Simulation summary

compound & space group & system & method & theoretical min. direct gap [eV] & experimental value \\
\hline
In$_3$PAs$_2$ & P3m1 & (11-20) face, 8.6 Å slab & AM05 & 1.052 & bulk In3PAs2 (alloy, F-43m): band gap 0.7 eV (0 K, transmission edge and photoluminescence) \\